Computed values

K2TaNbO6 [P4/mmm], biaxially strained by -0.5% in the (110) plane
functional: PET-MAD-S 1.6 (machine-learned potential)
lowest optical phonon at the zone centre (negative if imaginary): -183.9 cm⁻¹

MgHgTe10 [C2/m]
functional: SCAN
remark: doubtful: it includes the strain energy of another functional's geometry
formation energy: -0.05 eV per atom

Tl2MnGeTe4 [I-42m]
functional: PBEsol
volume: 29.1 Å³ per atom
experiment: volume = 30.70 Å³/atom (175 K, diffraction)

1T-vanadium(IV) selenide [P-3m1]
functional: rVV10
volume: 20.8 Å³ per atom